DFT results

Si4GeSn3 (P2), +1% uniaxial strain along [010] by GFN1-xTB (tight binding) → V/N 24.9 Å^3/atom
rocksalt NbC (Fm-3m) by LDA → V/N 10.8 Å^3/atom [experiment: volume = 11.16 Å³/atom (diffraction)]
MoSTe (R3m) by PBE+D3(BJ) → V/N 20.1 Å^3/atom
InAl4Sb5 (R3m), at 1 GPa by r2SCAN+rVV10 → V/N 29.8 Å^3/atom
B4N3P (P3m1) by GFN1-xTB (tight binding) → V/N 7.3 Å^3/atom
TiO2 (P3121), +1.2% biaxial strain in the (0001) plane by MACE-MPA-0 (machine-learned potential) → V/N 20.0 Å^3/atom [experiment: unstrained TiO2 (P42/mnm): volume = 10.38 Å³/atom (diffraction)]
CsLiCu2Cl6 (I-4m2), at 1.5 GPa by LDA → V/N 20.4 Å^3/atom
InGaAl2N4 (Pm), +1% biaxial strain in the (001) plane by PET-OMat-S (machine-learned potential) → V/N 12.3 Å^3/atom
ZnTe (P63mc), -2% biaxial strain in the (0001) plane by Stillinger-Weber (force field) → V/N 27.8 Å^3/atom [experiment: unstrained ZnTe (F-43m): volume = 28.22 Å³/atom (diffraction)]
Na6PBi (P-6m2), +0.75% biaxial strain in the (0001) plane by RPBE → V/N 29.4 Å^3/atom
Fe2Pt3Ni3 (P4mm) by EAM (force field) → V/N 12.2 Å^3/atom
PtPdSi2 (Pmn21), +3% uniaxial strain along [010] by PET-MAD-S 1.6 (machine-learned potential) → V/N 15.0 Å^3/atom
WMoGe2Si2 (Cm), +1.2% biaxial strain in the (010) plane by GGA-PBEsol → V/N 14.4 Å^3/atom
Zn2SSe (R3m) by GGA-PBE → V/N 21.7 Å^3/atom
HoMn9In2 (P63/mmc) by GGA-PBE → V/N 14.8 Å^3/atom
Si2ZrTiO8 (Pmm2) by MACE-MPA-0 (machine-learned potential) → V/N 11.6 Å^3/atom
Ni2CoIn3 (Cmmm) by PET-OMat-S (machine-learned potential) → V/N 17.5 Å^3/atom
In2NAs (R3m) by GGA-PBE → V/N 22.2 Å^3/atom
SnGe5Si2 (P3m1), P3m1 order with 10% unlike pairs by r²SCAN → V/N 23.4 Å^3/atom
tetragonal perovskite PbTiO3, +1.6% biaxial strain in the (110) plane by LDA → V/N 12.4 Å^3/atom [experiment: unstrained PbTiO3 (P4mm): volume = 12.68 Å³/atom (298 K, diffraction)]
KMnSe2 (R3m) by GGA-PBE (remark: not the ground state) → V/N 25.1 Å^3/atom
SnS2 (Fd-3m) by optB88-vdW → V/N 23.9 Å^3/atom
galena (PbS), at 2 GPa by GGA-PBEsol → V/N 24.9 Å^3/atom [experiment: PbS (Fm-3m) at ambient pressure: volume = 25.98 Å³/atom (200 K, diffraction)]
TiFePd3Ni3 (P-4m2) by SevenNet-l3i5 (machine-learned potential) → V/N 13.2 Å^3/atom
Ba4Ti3O10 (Cmce), at 3 GPa by r²SCAN → V/N 13.6 Å^3/atom
LaScIn6 (P4/mmm) by GGA-PBEsol → V/N 24.1 Å^3/atom
HfMoPb2S4 (P-6m2) by optB88-vdW → V/N 23.1 Å^3/atom
SiO2 (C2) by rigid-ion Morse (force field) → V/N 17.9 Å^3/atom [experiment: SiO2 (P3221): volume = 13.03 Å³/atom (diffraction)]
LaCuOSe (P4/nmm), +2% biaxial strain in the (110) plane by BLYP → V/N 20.1 Å^3/atom [experiment: unstrained LaCuOSe (P4/nmm): volume = 18.19 Å³/atom (diffraction)]
HfZr3CN3 (Amm2) by PET-OMat-S (machine-learned potential) → V/N 12.3 Å^3/atom
TaWSe4 (P-6m2) by PBE+D3(BJ) → V/N 20.6 Å^3/atom
CaTiCo10 (P6/mmm), -1.5% biaxial strain in the (0001) plane by PET-OMat-S (machine-learned potential) → V/N 12.9 Å^3/atom